1. tetragonal Sn$_2$GeSi (space group P-4m2): PET-MAD-S 1.6 (machine-learned potential) B$_0$ 54 GPa
2. HfSnO4 (space group P-4m2): optB88-vdW computed lowest direct band-gap energy E$_{dir}$ 1.559 eV
3. cubic LiPt$_3$ (space group Pm-3m): PET-OMAD-S (machine-learned potential) (remark: without LO-TO splitting) maximum zone-center phonon frequency (no LO-TO splitting) 376 cm^-1
4. monoclinic CuPO$_2$H$_2$ (space group C2/m): MACE-MPA-0+D3(BJ) (machine-learned potential) cell volume per atom 11.7 Å3/atom
5. strontium carbide-II (space group C2/c): MACE-MPA-0+D3(BJ) (machine-learned potential) cell volume per atom 18.8 Å3/atom; vs experiment: volume = 19.25 Å³/atom (diffraction)
6. Pt3ZnO6 (space group Cmmm), +1.5% uniaxial strain along [100]: GGA-PBEsol (remark: doubtful: the gap is so narrow that the bands may be inverted) hole effective mass (harmonic mean over directions) 0.875 m_e
7. cubic LiCs$_2$SbI$_6$ (space group Fm-3m), biaxially strained by +1.5% in the (001) plane, cell otherwise fixed: PBE+D4 computed lowest direct band-gap energy E$_{dir}$ 2.034 eV
8. rock-salt SrSe (space group Fm-3m): GGA-PBE ν$_{VRH}$ 0.231, isotropic aggregate V$_P$ 4.180 km s⁻¹, v$_t$ (polycrystal) 2.472 km s⁻¹, Debye temperature Θ$_D$ from the average sound velocity 258.6 K
9. cubic RuTi (space group Pm-3m), at the lattice parameters of HfRu: GGA-PBEsol B$_0$ 110 GPa
10. NaTl-type CdLi (space group Fd-3m): DFT-LDA cell volume per atom 16.7 Å3/atom
11. BaHfIr₆Si₄ (space group P6/mmm): DFT-LDA (remark: doubtful) N(E) within ~0.4 eV of E$_F$ 0.358 states/eV per atom
12. InP (indium phosphide), -3% [110] uniaxial strain: GGA-PBE cell volume per atom 26.1 Å3/atom; vs experiment: unstrained InP (F-43m): volume = 25.27 Å³/atom (diffraction)
13. orthorhombic TaTiSiGe (space group Pmmm), (001)-plane biaxial strain: -2%: r²SCAN computed E$_g$ 0.00 eV
14. fluorite-type cobalt disilicide: r²SCAN cell volume per atom 12.5 Å3/atom; vs experiment: volume = 12.87 Å³/atom (diffraction)
15. monoclinic SnGeO$_2$ (space group Cm): rev-vdW-DF2 CBM effective mass 0.43 m_e
16. LiPb (space group Fd-3m): r²SCAN (remark: without LO-TO splitting) maximum zone-center phonon frequency (no LO-TO splitting) 201 cm^-1
17. ZrOs2 (space group P63/mmc): r²SCAN+rVV10 N(E) within ~0.4 eV of E$_F$ 0.854 states/eV per atom
18. trigonal SnEuN$_2$ (space group P3m1), (0001)-plane biaxial strain: +0.8%: GGA-PBE a-axis lattice constant 3.785 angstrom, cell parameter along the c axis 5.958 angstrom, D$_{calc}$ 6.709 g/cc, mean distance to the closest neighbouring atom 2.176 angstrom, shortest N–neighbor distance in the first coordination shell 2.057 angstrom, maximum distance from N to its first-shell neighbors 2.512 angstrom
19. tetragonal Zn$_6$VTi (space group P4/mmm), +1.5% [110] uniaxial strain: PET-MAD-S 1.6 (machine-learned potential) cell volume per atom 14.1 Å3/atom
20. orthorhombic SiO$_2$ (silica) (space group C222$_1$): non-SCC DFTB (tight binding) cell volume per atom 13.9 Å3/atom; vs experiment: volume = 15.08 Å³/atom (diffraction)
21. rhombohedral WY$_6$O$_{12}$ (space group R-3): r²SCAN (remark: doubtful: it includes the strain energy of another functional's geometry) ΔE$_f$ -3.67 eV/atom; vs experiment: formation enthalpy = -6694 kJ/mol
22. orthorhombic PdPtGeSi (space group Pmn2$_1$): DFT-LDA computed E$_g$ 0.00 eV
23. trigonal Zr$_6$C$_5$N (space group P-3m1): GGA-PBEsol cell volume per atom 12.6 Å3/atom
24. trigonal SnTiS$_4$ (space group P-3m1): PBE+D3(BJ) (remark: without LO-TO splitting) maximum zone-center phonon frequency (no LO-TO splitting) 373 cm^-1
25. tetragonal ZrTiPb$_2$O$_6$ (space group P4/mmm): GGA-PBE (remark: without LO-TO splitting) maximum zone-center phonon frequency (no LO-TO splitting) 761 cm^-1
26. rhombohedral MoZrCSi (space group R3m): PET-MAD-S 1.6 (machine-learned potential) arithmetic mean of the Voigt and Reuss shear moduli 93.43 GPa, isotropic Young's modulus in the Voigt–Reuss–Hill (VRH) scheme 240.4 GPa, C$_{11}$ 291.9 GPa, C$_{12}$ 124.2 GPa, C$_{13}$ 131.3 GPa, C$_{33}$ 337.9 GPa
27. trigonal GaScCu$_2$O$_4$ (space group P-3m1): GGA-PBE (remark: doubtful) hole effective mass (harmonic mean over directions) 1.363 m_e
28. orthorhombic Ga$_3$In$_2$P$_4$As (space group Imm2), (010)-plane biaxial strain: +1.6%: PET-OMat-S+D3(BJ) (machine-learned potential) E(ε) − E(0) 5.344 meV/atom, average in-plane stress (σ$_{xx}$ + σ$_{yy}$)/2 (tensile > 0) 2.289 GPa
29. rhombohedral Sn$_2$InAgLi$_4$ (space group R-3m): PBE+D3(BJ) cell volume per atom 17.4 Å3/atom
30. monoclinic NiCo$_2$RuSi$_8$ (space group P2/m), (001)-plane biaxial strain: -1%: GGA-PBEsol a-axis lattice constant 6.581 angstrom, b-axis lattice constant 3.763 angstrom, cell parameter along the c axis 6.700 angstrom, D$_{calc}$ 5.336 g/cc, mean distance to the closest neighbouring atom 2.301 angstrom, shortest Co–neighbor distance in the first coordination shell 2.264 angstrom
31. Sn2SeS3 (space group R-3m): WC C$_{33}$ 83.94 GPa, C$_{44}$ 23.68 GPa, ν$_{VRH}$ 0.235, isotropic aggregate V$_P$ 3.884 km s⁻¹, v$_t$ (polycrystal) 2.286 km s⁻¹, Debye temperature Θ$_D$ from the average sound velocity 260.6 K
32. orthorhombic Co$_3$Ru$_3$Ta$_2$ (space group Pmmm), shear strain of +6.75% between the [010] and [100] directions: DFT-LDA N(E) within ~0.2 eV of E$_F$ 1.107 states/eV per atom